Computed values

Cd2MnI5Cl (Cm, #8) by LDA => magnetic moment 0.56 Bohr magnetons per atom
TiTaGaAl (Pmmm, #47) by HSE06 => minimum optical phonon frequency ω_min at the Γ point (imaginary modes negative) 152.0 cm⁻¹
CaRh2TlPb (I4mm, #107), under 5 GPa pressure by OFR2 => volume 21.1 A^3/atom
CaYAu2Ga4 (Amm2) by r2SCAN => resistivity ρ at 300 K 23.4 micro-ohm cm
In2O3 (R3m, #160) by PBEsol on HSE06 bands+SOC => orientation-averaged electron mobility at 300 K 255.9 cm²/(V s), in-plane (basal) electron mobility at 300 K 280.0 cm²/(V s), μ_e along c at 300 K 207.7 cm²/(V s); vs measured: In2O3 (Ia-3): electron mobility 160 cm²/(V s) (single crystal, undoped), electron mobility 160 cm²/(V s) (single crystal, 295 K, Hall effect); In2O3 (bixbyite, Ia-3): electron mobility 100 cm²/(V s) (single crystal, 298 K, Hall mobility, n-type, flux grown, maximum observed)
Ti6SnTe2 (P-62m, #189) by PET-OMat-S (machine-learned potential) => compression modulus 110 GPa
ScZn2GaAl (Imm2) by r2SCAN => compression modulus 91 GPa
CsKLuInCl6 (R3, #146), with the lattice vectors of CsKScInCl6 by optB88-vdW => computed lowest direct bandgap 3.310 eV